formula & symmetry & case & method & remark & highest zone-center phonon [cm⁻¹] & lab value \\
\hline
BaMn₂Sb₂ & I4/mmm, tetragonal & +2% uniaxial strain along [100] & MACE-MPA-0 (machine-learned potential) & not the ground state; without LO-TO splitting & 167 & - \\
Sn₅C₂Si₃ & R3m, rhombohedral & - & r²SCAN & without LO-TO splitting & 656 & - \\
Pb₃SnSeTe₃ & P4/mmm, tetragonal & - & PBEsol & without LO-TO splitting & 119 & - \\
MnAuNi & I4mm & - & PET-OMat-S (machine-learned potential) & not the ground state; without LO-TO splitting & 215 & - \\
oxygen & P4₂/mnm, tetragonal & at 1.5 GPa & r²SCAN+D3(BJ) & without LO-TO splitting & 1625 & - \\
AuZn₂AlTe₄ & I-42m, tetragonal & - & rev-vdW-DF2 & without LO-TO splitting & 295 & - \\
Bi₂TiO₅ & Cmc2₁, orthorhombic & - & r²SCAN & without LO-TO splitting & 866 & - \\
Ta₂Nb₃V & R-3m, rhombohedral & - & PBEsol & without LO-TO splitting & 370 & - \\
Sc₃As₂S & P-3m1, trigonal & +3.6% biaxial strain in the (0001) plane, other dimensions held & PET-OMAD-S (machine-learned potential) & without LO-TO splitting & 275 & - \\
TiNb₂C₂ & Immm, orthorhombic & - & r²SCAN & without LO-TO splitting & 641 & - \\
SrRhGa & P4/nmm & - & MACE-MPA-0 (machine-learned potential) & without LO-TO splitting & 209 & - \\
KSrRhH6 & F-43m & +2% biaxial strain in the (110) plane & PBEsol & without LO-TO splitting & 1877 & - \\
ScRuRhGa & F-43m, cubic & - & r²SCAN & without LO-TO splitting & 246 & - \\
hexagonal tungsten disilicide & - & +1% uniaxial strain along [1-100] & MACE-MPA-0 (machine-learned potential) & without LO-TO splitting & 432 & WSi2 (I4/mmm): highest zone-centre phonon 450 cm⁻¹ (film, Raman scattering) \\
V2Zn5Pt & C222 & - & PBEsol & without LO-TO splitting & 258 & - \\
niobium diselenide & R-3m, rhombohedral & - & r²SCAN+D3(BJ) & without LO-TO splitting & 312 & - \\
BaBi₂O₄ & C2/m, monoclinic & +2.4% biaxial strain in the (100) plane, other dimensions held & HSE06+D3(BJ) & without LO-TO splitting & 688 & - \\
PtS-type platinum(II) oxide & - & - & r²SCAN & without LO-TO splitting & 640 & highest zone-centre phonon 657 cm⁻¹ (B1g, highest of Raman-active modes only, Raman scattering) \\
Sn2Ge7Si3 & P3m1 & - & GFN1-xTB (tight binding) & without LO-TO splitting & 426 & - \\
P2O2Se & I4/mmm & - & LDA & without LO-TO splitting & 493 & - \\
FrCsTiCl₆ & F-43m, cubic & - & r²SCAN+D3(BJ)-ATM & without LO-TO splitting & 324 & - \\
Ti₃Mo₂Pt & P4/mmm, tetragonal & at 2 GPa & PBEsol & without LO-TO splitting & 302 & - \\
Ba3La & Cmmm & on the lattice of Ba3Sr & PET-OMat-S (machine-learned potential) & without LO-TO splitting & 70 & - \\
InGaNSb & Pmn2₁, orthorhombic & - & r²SCAN & without LO-TO splitting & 549 & - \\
TaTi₃C₂N₂ & P4/mmm, tetragonal & - & PBEsol & without LO-TO splitting & 690 & - \\
In₄BiSb₂Se & I-42m, tetragonal & +1% biaxial strain in the (100) plane & PET-OMAD-S (machine-learned potential) & without LO-TO splitting & 173 & - \\
GeSi7 & Cmm2 & - & r²SCAN & without LO-TO splitting & 530 & - \\
NiAs-type SnCu & - & +2% biaxial strain in the (0001) plane, other dimensions held & PBEsol & without LO-TO splitting & 229 & - \\
laitakarite (Bi₄Se₂S) & - & at 1.5 GPa & HSE06+D3(BJ) & without LO-TO splitting & 230 & - \\
B1 strontium oxide & - & -1.6% uniaxial strain along [111] & PBEsol & without LO-TO splitting & 211 & unstrained SrO (Fm-3m): highest zone-centre phonon 227 cm⁻¹ (infrared dielectric response) \\
LaCoGe₃ & I4mm, tetragonal & - & PBEsol & without LO-TO splitting & 285 & - \\
Cd₄HgSe₅ & R3m, rhombohedral & at 2 GPa & Stillinger-Weber (force field) & without LO-TO splitting & 266 & - \\